Simulation summary

compound  space group  system  functional  remark  result  expt.
KNb6S8  P-3  -  r2SCAN  -  mean atomic volume 18 A^3/atom  -
MgSi8C8  R-3m  -  HSE06  -  p-type Fermi surface complexity factor calculated with the HSE06 hybrid functional 1.9; hole mass mh along the lowest-mass direction with the HSE06 hybrid functional 0.42 m0; maximum effective mass of holes over all directions with the HSE06 hybrid functional 2.50 m0; minimum vertical separation between the two highest valence bands near the VBM (HSE06) 0.56 eV; assured HSE06 complexity factor for holes 1.9; assured valence-band density of states effective mass at the HSE06 level 1.43 m0  -
Bi2O2(TeO3)  Aem2  -  Meep, on r²SCAN+rVV10 with the gap of HSE06  -  wire-grid polarizer extinction ratio at 248 nm 17.3 dB; transmittance of the wire-grid polariser at a wavelength of 248 nm 52 %  -
Se8S  C2  -  HSE06  -  calculated energy gap 1.7 eV  -
CuNi8F24  Pmmm  -  r²SCAN, from the Fermi surface  -  mean plasma frequency 2.08 eV  -
MoO3  R3  temperature: 900, bands: hse06, carriers: electrons, doping: 19  perturbation theory (r²SCAN)  -  high-frequency dielectric constant ε∞ used in the AMSET calculation 5.2  -
Pt2GeP2S  Pm  -  HSE06  -  heat of formation -0.7 eV atom⁻¹  -
CuMg4V3O12  I-42d  -  HSE06  -  net spin moment 0.0 μB/atom  -
W3MoRe2C6  P-6  -  Meep, on r²SCAN  -  wire-grid polarizer extinction ratio at 365 nm 58.6 dB; transmittance of the wire-grid polariser at a wavelength of 365 nm 58 %  -
Ti9Si7  I-42m  -  PBEsol  -  calculated density 4.47 g/cm3; formation energy ΔEcp relative to the most competing phases 72 meV per atom; D(EF) 0.46 per eV per atom  -
delafossite CuFeO2  R-3m  temperature: 300  r²SCAN+U  without scattering by spins  r2SCAN+U Boltzmann-transport lattice thermal conductivity κl along the highest-κ direction at room temperature 33.46 W/m-K; average lattice thermal conductivity of the isotopically pure crystal at room temperature (BTE, r2SCAN+U) 22.50 W/m-K; lattice thermal conductivity along the a axis at room temperature from the Boltzmann transport equation with r2SCAN+U 16.52 W/m-K; b-axis lattice thermal conductivity κl at room temperature from Boltzmann transport theory at the r²SCAN+U level 16.52 W/m-K; κL along c at room temperature (r2SCAN+U, phonon BTE) 33.46 W/m-K  thermal conductivity 6 W/(m K) (304 K), thermal conductivity 8.6 W/(m K) (301 K)
Ti4SiC3  R-3m  -  r²SCAN with the coupling to phonons  -  electronic heat capacity coefficient γel (r2SCAN functional) 5.51 mJ/(mol K²)  -